Calculated properties

O3-LiCoO2 / DFT-PBEsol / isotropic modulus of rigidity 90.3 GPa / effective isotropic Young modulus Y 228 GPa / isotropic Poisson's ratio 0.260 / elastic constant C11 367 GPa / elastic constant C12 112 GPa / elastic constant C13 73.4 GPa; vs observed: shear modulus 80 GPa (pulse-echo ultrasound), Young's modulus 198 GPa (pulse-echo ultrasound), Poisson's ratio 0.24 (pulse-echo ultrasound)
GdAlO3 perovskite [Pnma] / B3LYP / isotropic modulus of rigidity 115 GPa / effective isotropic Young modulus Y 288 GPa / isotropic Poisson's ratio 0.251 / elastic constant C11 286 GPa / elastic constant C12 127 GPa / elastic constant C13 111 GPa; vs observed: shear modulus 120 GPa (perovskite, isotropic aggregate)
Ca3Al2Si3O12 garnet / PBE+D3 / isotropic modulus of rigidity 102 GPa / effective isotropic Young modulus Y 251 GPa / isotropic Poisson's ratio 0.239 / elastic constant C11 305 GPa / elastic constant C12 88.1 GPa / elastic constant C13 88.1 GPa; vs observed: shear modulus 106.9 GPa (grossular garnet, 300 K), Poisson's ratio 0.234 (295 K, Voigt-Reuss-Hill average of measured elastic constants), C11 318.9 GPa (grossular garnet, single crystal, 300 K), C12 91.2 GPa (grossular, garnet, single crystal, 298 K, 99 mol% grossular)
half-Heusler HfCoSb [F-43m] / PBE+D3 / isotropic modulus of rigidity 89.5 GPa / effective isotropic Young modulus Y 225 GPa / isotropic Poisson's ratio 0.254 / elastic constant C11 296 GPa / elastic constant C12 80.7 GPa / elastic constant C13 80.7 GPa; vs observed: Young's modulus 192 GPa (half-Heusler, polycrystal, PEM)
Re2P [Pnma] / r2SCAN+D4 / isotropic modulus of rigidity 200 GPa / effective isotropic Young modulus Y 498 GPa / isotropic Poisson's ratio 0.243 / elastic constant C11 686 GPa / elastic constant C12 219 GPa / elastic constant C13 208 GPa
cerium copper silicide CeCu2Si2 [I4/mmm] / DFT-PBE / isotropic modulus of rigidity 74.4 GPa / effective isotropic Young modulus Y 183 GPa / isotropic Poisson's ratio 0.232 / elastic constant C11 208 GPa / elastic constant C12 49.8 GPa / elastic constant C13 80.7 GPa
C15 HfV2 [Fd-3m] / vdW-DF3-opt2 / isotropic modulus of rigidity 3.63 GPa / effective isotropic Young modulus Y 10.8 GPa / isotropic Poisson's ratio 0.488 / elastic constant C11 161 GPa / elastic constant C12 150 GPa / elastic constant C13 150 GPa; vs observed: Poisson's ratio 0.37 (300 K, ultrasonic), C11 128 GPa (Laves C15, 200 K), C12 102 GPa (Laves C15, 200 K)
rocksalt YbSe / SCAN / isotropic modulus of rigidity 44.7 GPa / effective isotropic Young modulus Y 107 GPa / isotropic Poisson's ratio 0.197 / elastic constant C11 155 GPa / elastic constant C12 10.9 GPa / elastic constant C13 10.9 GPa
antifluorite Na2S [Fm-3m] / r2SCAN+rVV10 / isotropic modulus of rigidity 20.0 GPa / effective isotropic Young modulus Y 49.5 GPa / isotropic Poisson's ratio 0.240 / elastic constant C11 58.9 GPa / elastic constant C12 18.3 GPa / elastic constant C13 18.3 GPa; vs observed: C11 81.4 GPa (antifluorite), C12 33.4 GPa (antifluorite)
beta1-Ni3Si / AM05 / isotropic modulus of rigidity 120 GPa / effective isotropic Young modulus Y 309 GPa / isotropic Poisson's ratio 0.289 / elastic constant C11 355 GPa / elastic constant C12 190 GPa / elastic constant C13 190 GPa; vs observed: Young's modulus 139.3 GPa
A15 Mo3Si / optB88-vdW / isotropic modulus of rigidity 122 GPa / effective isotropic Young modulus Y 314 GPa / isotropic Poisson's ratio 0.288 / elastic constant C11 456 GPa / elastic constant C12 142 GPa / elastic constant C13 142 GPa; vs observed: Young's modulus 294.2 GPa (293 K), C11 505 GPa (single crystal, nanoindentation)
NaOsO3 [Pnma] / HSE06+D3 / isotropic modulus of rigidity 107 GPa / effective isotropic Young modulus Y 268 GPa / isotropic Poisson's ratio 0.249 / elastic constant C11 320 GPa / elastic constant C12 78.0 GPa / elastic constant C13 159 GPa